formula	space group	system	functional	remark	result	measured
NiAs-type TiSe	-	I_Se center, 1 in 18	r2SCAN	doubtful: the average over energy may be far from the value at the Fermi level itself, and can even change the other way	average DOS within approximately ±0.4 eV of the Fermi level 0.718 states/eV per atom	-
Zr₂Si₂TeSe	P4mm	S_Se center, 25% S	OFR2	doubtful: differences from other cells or methods may come from unequal k-meshes, smearings or other settings	average DOS within approximately ±0.4 eV of the Fermi level 0.185 states/eV per atom	-
La₂Ga₂Sn	P4/mbm	Zn_Ga center, 1 in 12	LDA	-	average DOS within approximately ±0.4 eV of the Fermi level 0.626 states/eV per atom	-
ScFe4Ga	F-43m	-	BEEF-vdW	-	average DOS within approximately ±0.4 eV of the Fermi level 0.901 states/eV per atom; spin polarization around the Fermi energy -26.46 %; largest local magnetic moment (spin contribution) 1.927 μB	-
Ta₂Mo	I4/mmm	Hᵢ× center, 27-atom cell	HSE06	-	average DOS within approximately ±0.4 eV of the Fermi level 0.729 states/eV per atom	-
YAuBi₂	P4/mmm	-	HSE06	-	average DOS within approximately ±0.4 eV of the Fermi level 0.427 states/eV per atom	-
TaNi7As2	I4/mmm	neutral Ta-on-Ni antisite (12-fold site), 50-atom cell	HSE06	-	average DOS within approximately ±0.4 eV of the Fermi level 0.432 states/eV per atom	-
Nb₈Sn₃AuC₄	Imm2	-	r2SCAN	-	average DOS within approximately ±0.4 eV of the Fermi level 0.484 states/eV per atom	-
Ag₂SnAsSe₄	P1	V_As× center, 32-atom cell	HSE06	doubtful: the cells may differ in a second way, such as a distortion that only some of them made, so their differences needn't come from the stated change	average DOS within approximately ±0.4 eV of the Fermi level 0.238 states/eV per atom	-
Ta8Pt	Fmmm	-	PBEsol	-	average DOS within approximately ±0.4 eV of the Fermi level 0.876 states/eV per atom	-
W₃ReSe₄Te₄	Imm2	As_Se center (next to 3 W), 25% As	HSE06+D3(BJ)	-	average DOS within approximately ±0.4 eV of the Fermi level 0.236 states/eV per atom	-
BaAl₂Sn₂	P4/nmm	Sn_Al× center (4-fold site), 30-atom cell	r2SCAN+SOC	-	average DOS within approximately ±0.4 eV of the Fermi level 0.337 states/eV per atom	-
Bi₃Se₃O	P6₃/m	-	r2SCAN	doubtful	average DOS within approximately ±0.4 eV of the Fermi level 0.289 states/eV per atom	-
Mn₂AlB₂ MAB phase	-	-	PBEsol	-	average DOS within approximately ±0.4 eV of the Fermi level 0.600 states/eV per atom; spin polarization around the Fermi energy 13.15 %; largest local magnetic moment (spin contribution) 0.333 μB	ordered moment 0.71 μB (for Mn, 1.6 K, neutron powder diffraction)
CrPd₉Ag₂	P4/mmm	-	LDA	not the ground state	average DOS within approximately ±0.4 eV of the Fermi level 1.149 states/eV per atom; spin polarization around the Fermi energy 20.78 %; largest local magnetic moment (spin contribution) 2.447 μB	-
TaZn2Al5	C2/m	Ni substituting for Zn, 12.5% Ni	HSE12+SOC	-	average DOS within approximately ±0.4 eV of the Fermi level 0.285 states/eV per atom	-
RbO₈	P4/mmm	V_Rb× center, 36-atom cell	HSE06+D3(BJ)	-	average DOS within approximately ±0.4 eV of the Fermi level 0.271 states/eV per atom	-
ScNi₂Ag	P4/mmm	Lu_Sc center, 25% Lu	r2SCAN	doubtful: differences from other cells or methods may come from unequal k-meshes, smearings or other settings	average DOS within approximately ±0.4 eV of the Fermi level 0.395 states/eV per atom	-
Ti₄SiN₃	P6₃/mmc	Sn_Si center, 25% Sn	rVV10	-	average DOS within approximately ±0.4 eV of the Fermi level 0.486 states/eV per atom	-
Ba₂V₅O₉	P4/mmm	-	AM05	-	average DOS within approximately ±0.4 eV of the Fermi level 0.401 states/eV per atom	-
Ca₂AlO₄	I4/mmm	V_O× center (next to 2 Al), 35-atom cell	HSE06	-	average DOS within approximately ±0.4 eV of the Fermi level 0.426 states/eV per atom	-
RuCo₃CuAl₃	P4mm	V_Al× center (next to 5 Al, 5 Co and 4 Ru), 32-atom cell	r2SCAN+rVV10	-	average DOS within approximately ±0.4 eV of the Fermi level 0.641 states/eV per atom; spin polarization around the Fermi energy -37.03 %; total magnetization of the cell 17.56 μB; largest local magnetic moment (spin contribution) 2.046 μB	-
Sn₅Ge₇	P3	Bi_Sn center (next to 1 Ge and 3 Sn), 1 in 15	r2SCAN	-	average DOS within approximately ±0.4 eV of the Fermi level 0.181 states/eV per atom	-
Zr₃In₂Al	P4/mmm	-	HSE06	-	average DOS within approximately ±0.4 eV of the Fermi level 0.533 states/eV per atom; Voigt–Reuss–Hill shear modulus 61.73 GPa; isotropic Young's modulus in the Voigt–Reuss–Hill (VRH) scheme 154.6 GPa; c11 186.2 GPa; c12 59.15 GPa; c13 70.05 GPa	-
Ta₃Nb₂CrC₆	P3m1	Ta_Nb× center (site 2 of 2), 48-atom cell	HSE06	-	average DOS within approximately ±0.4 eV of the Fermi level 0.246 states/eV per atom; spin polarization around the Fermi energy -10.33 %; total magnetization of the cell 9.407 μB; largest local magnetic moment (spin contribution) 2.492 μB	-
Ti₄C₃O	R3̄m	-	PBEsol	-	average DOS within approximately ±0.4 eV of the Fermi level 0.391 states/eV per atom	-
Eu₃Cu₂Zn₂P₄	P3̄m1	V_Eu× center (next to 3 Cu, 6 P and 3 Zn), 33-atom cell	HSE06	-	average DOS within approximately ±0.4 eV of the Fermi level 0.445 states/eV per atom; spin polarization around the Fermi energy 80.90 %; total magnetization of the cell 54.74 μB; largest local magnetic moment (spin contribution) 6.865 μB	-
ZnWN₂	P6₃mc	Si_N center (6-fold site), 6.25% Si	HSE06	-	average DOS within approximately ±0.4 eV of the Fermi level 0.061 states/eV per atom	-
YNi₄Cu₈	C2/m	V_Cu× center (10-fold site), 26-atom cell	r2SCAN	-	average DOS within approximately ±0.4 eV of the Fermi level 0.625 states/eV per atom	-
Ag₄Al₃	R3	-	rev-vdW-DF2	-	average DOS within approximately ±0.4 eV of the Fermi level 0.320 states/eV per atom	-
HfTa₅C₆	C2/m	Ti_Ta center (site 3 of 3), 1 in 15	HSE06	-	average DOS within approximately ±0.4 eV of the Fermi level 0.223 states/eV per atom	-
In₆GaSn₂	C2/m	-	r2SCAN	-	average DOS within approximately ±0.4 eV of the Fermi level 0.436 states/eV per atom	-